First-principles data

Formula  Symmetry  Case  Functional  Result  experiment
ε-Bi$_2$O$_3$  -  -  DFT (PBEsol)  compression modulus 27 GPa  Bi2O3 (alpha, monoclinic, P21/c): bulk modulus = 85.4 GPa (powder, 300 K, high-pressure synchrotron XRD)
MgPt3Sn5  Imm2  (010) surface  DFT (r2SCAN)  work function Φ 4.67 eV  -
Ag2SiS3  C2/m  -  hybrid DFT (HSE06)  computed E$_g$ (direct) 2.84 eV; computed energy gap including spin-orbit interaction 2.46 eV  -
Co1 Ni4 Zr1  No. 216  -  DFT (r2SCAN)  density 8.61 g/cc; energy above the convex hull of competing phases 29 meV atom⁻¹; atomisation energy per atom 5.12 eV atom⁻¹; DOS at E$_F$ 0.62 per eV per atom  -
Bi1 Rh2 Te3  No. 164  -  r2SCAN+D4  volume per atom 24.5 Å³ per atom  -
K3Nb2O6F  I4/mmm  -  DFT (r2SCAN)  computed E$_g$ (direct) 2.96 eV  -
As1 Ga2 Ge1 P3 Zn1  No. 8  -  DFT (r2SCAN)  computed E$_g$ (direct) 1.67 eV  -
Al2 As2 Ba1  No. 194  -  DFT (LDA)  compression modulus 59 GPa  -